C8H8N18O8 (P-1): theory against experiment

### Volume
| source | value | notes |
|---|---|---|
| r2SCAN+D4 | 10.07 Å³/atom | calculated |
| HSE06+D3 | 10.4 Å³/atom | calculated |
| rVV10 | 10.1 Å³/atom | calculated |
| r2SCAN+D3(BJ) | 10.06 Å³/atom | calculated |
| r2SCAN+rVV10 | 9.83 Å³/atom | calculated |
| lab | 10.31 Å³/atom | 85 K, diffraction |